According to rev-vdW-DF2, VSn3Se8 [P-3m1, #164] has a lattice constant a of 3.788 Å, a lattice constant c of 23.83 Å, a density of 5.826 g/cm³, a mean distance to the nearest neighbour of 2.687 Å, a shortest distance from Sn to its first shell of neighbours of 2.725 Å and a longest distance from Sn to its first shell of neighbours of 2.727 Å. According to HSE06+D3, C16H16N2S4 [P-1, #2] (at p = 4 GPa) has a lattice constant a of 5.825 Å, a lattice constant b of 7.170 Å, a lattice constant c of 8.881 Å, a density of 1.783 g/cm³, a mean distance to the nearest neighbour of 1.195 Å and a shortest distance from S to its first shell of neighbours of 1.631 Å. According to HSE06, GaAl3SbAs3 [P3m1] (+1.2% biaxial strain in the (0001) plane) has a lattice constant a of 4.138 Å, a lattice constant c of 13.43 Å, a density of 4.147 g/cm³, a mean distance to the nearest neighbour of 2.493 Å, a shortest distance from As to its first shell of neighbours of 2.468 Å and a longest distance from As to its first shell of neighbours of 2.516 Å. At the r2SCAN level, HfZr2PdNi3Sb4 [Pm] (+0.8% biaxial strain in the (001) plane) shows a lattice constant a of 6.853 Å, a lattice constant b of 4.228 Å, a lattice constant c of 7.417 Å, a density of 8.744 g/cm³, a mean distance to the nearest neighbour of 2.596 Å and a shortest distance from Hf to its first shell of neighbours of 2.689 Å. At the HSE06+D3 level, C18H4Br4N4S4 [P-1, #2] (at p = 2 GPa) shows a lattice constant a of 6.121 Å, a lattice constant b of 7.543 Å, a lattice constant c of 10.29 Å, a density of 2.663 g/cm³, a mean distance to the nearest neighbour of 1.382 Å and a mean distance from the Br site to its first shell of neighbours of 1.867 Å. According to PBEsol, ScMnF5 [C2/c, #15] has a lattice constant a of 8.811 Å, a lattice constant b of 6.446 Å, a lattice constant c of 7.751 Å, a density of 3.285 g/cm³, a mean distance to the nearest neighbour of 1.998 Å and a β of the conventional cell of 116.5 °. According to rVV10, C4Se6 [P21/c, #14] (at p = 1 GPa) has a lattice constant a of 6.124 Å, a lattice constant b of 6.758 Å, a lattice constant c of 10.61 Å, a density of 4.101 g/cm³, a mean distance to the nearest neighbour of 1.762 Å and a shortest distance from C to its first shell of neighbours of 1.358 Å. At the r²SCAN+D3(BJ) level, C18H12N4 [P-1, #2] shows a lattice constant a of 6.347 Å, a lattice constant b of 7.503 Å, a lattice constant c of 8.044 Å, a density of 1.320 g/cm³, a mean distance to the nearest neighbour of 1.141 Å and a shortest distance from C to its first shell of neighbours of 1.081 Å. Measurements on it find a = 6.389, b = 7.608, c = 8.311 Å (single crystal, 295 K, single-crystal X-ray diffraction, on the paper's own axes). According to r2SCAN, In5Al3P4Sb4 [R3m, #160] (ε_biax = +0.8% in the (0001) plane) has a lattice constant a of 4.333 Å, a lattice constant c of 84.06 Å, a density of 4.614 g/cm³, a mean distance to the nearest neighbour of 2.566 Å, a shortest distance from In to its first shell of neighbours of 2.548 Å and a longest distance from In to its first shell of neighbours of 2.836 Å. According to r2SCAN, monoclinic NbTe2 [C2/m] (-0.5% biaxial strain in the (100) plane) (remark: doubtful) has a lattice constant a of 15.11 Å. Experiment gives NbTe2 (C2/m) a = 19.321, b = 3.634, c = 9.308 Å (295 K, powder XRD, on the paper's own axes). At the r2SCAN level, Ti4WC4N [R-3m, #166] shows a lattice constant a of 3.047 Å, a lattice constant c of 37.42 Å, a density of 7.243 g/cm³ and a mean distance to the nearest neighbour of 2.151 Å. At the r2SCAN level, Cr3Mo3Si2 [R-3, #148] (ε_[1-100] = +1%, uniaxial) shows a lattice constant a of 6.706 Å, a lattice constant c of 16.18 Å, a density of 7.953 g/cm³, a mean distance to the nearest neighbour of 2.365 Å, a shortest distance from Mo to its first shell of neighbours of 2.371 Å and a longest distance from Mo to its first shell of neighbours of 2.945 Å. At the HSE06+D3 level, SbNS2F6 [C2/m, #12] (at p = 2 GPa) shows a lattice constant a of 9.458 Å, a lattice constant c of 5.204 Å, a density of 3.323 g/cm³, a mean distance to the nearest neighbour of 1.767 Å and a change in volume of -11.10 %. As measured, SbNS2F6 (C2/m) has a = 9.74, b = 6.644, c = 5.334 Å (single crystal, 183.2 K, single-crystal X-ray diffraction, on the paper's own axes). According to r2SCAN, TiMoAs2 [Pmc21, #26] has a lattice constant a of 3.426 Å, a lattice constant b of 6.404 Å, a lattice constant c of 6.101 Å, a density of 7.285 g/cm³, a mean distance to the nearest neighbour of 2.510 Å and a shortest distance from Ti to its first shell of neighbours of 2.500 Å. According to r2SCAN, Cr3WTi2C6 [C2/m] has a lattice constant a of 5.266 Å, a lattice constant b of 9.119 Å, a lattice constant c of 5.112 Å, a density of 7.311 g/cm³, a mean distance to the nearest neighbour of 2.115 Å and a β of the conventional cell of 110.1 °. According to HSE06, Pb6Cd4Se4TeS5 [Pm] (-3% uniaxial strain along [100]) has a lattice constant a of 7.083 Å, a lattice constant b of 4.204 Å, a lattice constant c of 17.37 Å, a density of 7.447 g/cm³, a mean distance to the nearest neighbour of 2.867 Å and a shortest distance from Cd to its first shell of neighbours of 2.631 Å. According to r2SCAN, Pb2Cd2SnSe5 [P-1, #2] (at p = 3 GPa) has a lattice constant a of 7.201 Å, a lattice constant b of 8.262 Å, a lattice constant c of 9.291 Å, a density of 7.591 g/cm³, a mean distance to the nearest neighbour of 2.853 Å and a shortest distance from Sn to its first shell of neighbours of 2.882 Å. According to r2SCAN, Ta4Pd3Au [Pm] (+0.5% biaxial strain in the (100) plane) has a lattice constant a of 5.309 Å, a lattice constant b of 4.624 Å, a lattice constant c of 5.499 Å, a density of 15.26 g/cm³, a mean distance to the nearest neighbour of 2.673 Å and a shortest distance from Au to its first shell of neighbours of 2.707 Å. At the r2SCAN level, TaAs2 [C2/m, #12] (ε_biax = +1% in the (001) plane) shows a lattice constant a of 9.462 Å, a lattice constant b of 3.456 Å, a lattice constant c of 7.795 Å, a density of 9.979 g/cm³, a mean distance to the nearest neighbour of 2.617 Å and a shortest distance from Ta to its first shell of neighbours of 2.669 Å. Measurements on TaAs2 (monoclinic NbAs2-type, C2/m) find a = 9.338, b = 3.385, c = 7.757 Å (single crystal, 300 K, single-crystal X-ray diffraction, on the paper's own axes). Measurements on unstrained TaAs2 (NbAs2 type, C2/m) find a density of 10.34 g/cm³ (X-ray density, X-ray diffraction). According to r2SCAN, Y2Pt4InGa [P-3m1, #164] has a lattice constant a of 4.449 Å, a lattice constant c of 9.097 Å, a density of 12.17 g/cm³ and a mean distance to the nearest neighbour of 2.757 Å. According to PBEsol, MnFe5Ga4 [P4/mmm] has a lattice constant a of 2.831 Å, a lattice constant c of 14.24 Å, a density of 8.921 g/cm³ and a mean distance to the nearest neighbour of 2.448 Å. At the HSE06+D3 level, AlPSiS [P3m1, #156] shows a lattice constant a of 3.538 Å, a lattice constant c of 7.943 Å, a density of 2.277 g/cm³ and a mean distance to the nearest neighbour of 2.279 Å. According to HSE06+D3, C6H10S2 [P21/c, #14] (ε_biax = -1.5% in the (001) plane) has a lattice constant a of 5.176 Å, a lattice constant b of 13.63 Å, a lattice constant c of 11.60 Å, a density of 1.270 g/cm³, a mean distance to the nearest neighbour of 1.169 Å and a shortest distance from C to its first shell of neighbours of 1.082 Å. According to r2SCAN, Ta2Nb2C5 [Cm, #8] (ε_biax = +1.2% in the (001) plane) has a lattice constant a of 10.10 Å, a lattice constant b of 4.434 Å, a lattice constant c of 7.066 Å, a density of 9.095 g/cm³, a mean distance to the nearest neighbour of 2.154 Å and a shortest distance from C to its first shell of neighbours of 2.137 Å.